| compound | space group | theory | elastic shear modulus [GPa] | E [GPa] | measured |
|---|---|---|---|---|---|
| chalcopyrite cadmium germanium diarsenide | I-42d | r2SCAN+rVV10 | 31 | 80 | shear modulus = 29.5 GPa, Young's modulus = 76.2 GPa |